formula & symmetry & functional & remark & result & expt. \\
\hline
Cu$_5$Ti$_2$I$_{13}$ & No. 1 & r²SCAN+rVV10 & - & calculated least direct gap 0.52 eV & - \\
V$_4$RhPtB$_4$ & No. 47 & r2SCAN & - & density 8.89 g/cm³; energy above competing phases 78 meV/atom; cohesive energy 6.17 eV/atom; states at Fermi level 0.72 per eV per atom & - \\
KCuH2 & Immm & r2SCAN & - & formation energy -0.20 eV per atom & - \\
Na$_2$FeH$_5$ & No. 8 & HSE06 & - & calculated band gap 2.62 eV & - \\
tetragonal SrZrO3 & I4/mcm & r2SCAN & - & density 5.41 g/cm³; energy above competing phases 10 meV/atom; cohesive energy 6.78 eV/atom & density = 5.3 g/cm³ (tetragonal perovskite, 1173 K, theoretical density) \\
NaNi$_2$S$_2$ & No. 139 & r²SCAN+rVV10 & - & density 4.25 g/cm³; energy above competing phases 61 meV/atom; cohesive energy 4.06 eV/atom; states at Fermi level 0.56 per eV per atom & - \\
Na$_4$SnSe$_4$ & No. 114 & r2SCAN & - & shear modulus 9.8 GPa; Young's modulus 26 GPa & - \\
Na$_2$LiAlF$_6$ & No. 225 & r²SCAN0 & - & volume 10.3 Å³ per atom & Na2LiAlF6 (P21/c): volume = 10.63 Å³/atom (293 K, diffraction) \\
Hf2MoRe3 & P63/mmc & PBE & - & magnetic moment 0.00 μB per atom & - \\
KCuNiF$_6$ & No. 129 & r2SCAN & the magnetic order is undecided & largest atomic moment 1.38 μB; magnetisation 0.00 T; size of the spin polarisation at Fermi level 0.0 % & - \\
LuIrGe & No. 62 & PBE & - & density 13.42 g/cm³; cohesive energy 5.99 eV/atom; states at Fermi level 0.31 per eV per atom & - \\
Na$_4$VO$_4$Cl & No. 129 & PBE & - & volume 16.7 Å³ per atom & - \\
SrMnO$_2$ & No. 152 & r²SCAN+U & - & density 4.54 g/cm³ & - \\
KMgSb & No. 129 & r²SCANh & - & volume 31.9 Å³ per atom & volume = 31.65 Å³/atom (diffraction) \\
LiCaSb & F-43m & HSE06 & - & calculated least direct gap 1.98 eV & - \\
LiReN$_2$ & No. 166 & r²SCAN+rVV10 & - & calculated least direct gap 2.51 eV & - \\
K3SbS4 & I-43m & HSEsol & - & calculated band gap 3.39 eV & - \\
LaRu2P2 & I4/mmm & r²SCAN+rVV10 & - & density 7.62 g/cm³; energy above competing phases -81 meV/atom; cohesive energy 6.09 eV/atom; states at Fermi level 0.51 per eV per atom & - \\
Eu$_2$SeF$_2$ & No. 164 & r²SCAN+U, with Eu²⁺ and U = 5 eV & - & position of the lowest empty 4f level by r2SCAN+U 11.3 eV; position of the highest filled 4f level by r2SCAN+U 0.8 eV & - \\
ZnBe$_4$O$_5$ & No. 4 & GW (G0W0@r²SCAN) & - & calculated band gap 8.07 eV & - \\
ZrTaNi & Pnma & r2SCAN & - & bulk modulus 164 GPa & - \\
CaAgSb & Pnma & r²SCAN+rVV10 & - & magnetic moment 0.00 μB per atom & - \\
RuPSe & P21/c & G0W0@r²SCAN & - & least direct gap by G0W0 from r2SCAN 1.24 eV; excess of the least direct gap over the band gap by G0W0 from r2SCAN 0.58 eV & - \\
bismuth arsenate & No. 88 & HSE06 & - & calculated band gap 4.42 eV & - \\
Ca$_3$CuOsO$_6$ & No. 167 & r2SCAN & - & magnetic moment 0.00 μB per atom & - \\
ordered W$_{0.25}$Mo$_{0.75}$O$_3$ & No. 8 & HSE06 & - & calculated band gap 3.07 eV & - \\
H2·H2O & P41212 & r2SCAN & - & calculated band gap 8.06 eV & - \\
Fr2Rb2OBr2 & P-62m & r²SCAN+rVV10 & - & volume 38.2 Å³ per atom & - \\
Y$_2$Co$_3$Ge$_5$ & No. 72 & r2SCAN & - & density 7.40 g/cm³; energy above competing phases 0 meV/atom; cohesive energy 4.71 eV/atom; states at Fermi level 0.47 per eV per atom & - \\
EuMgPd & No. 62 & PBE & - & volume 23.7 Å³ per atom & volume = 23.96 Å³/atom (diffraction) \\
Gd3Au3Bi4 & I-43d & r2SCAN & - & bulk modulus 75 GPa & - \\
Nowotny phase Mo$_5$Si$_3$C & - & r2SCAN & - & calculated band gap 0.00 eV & - \\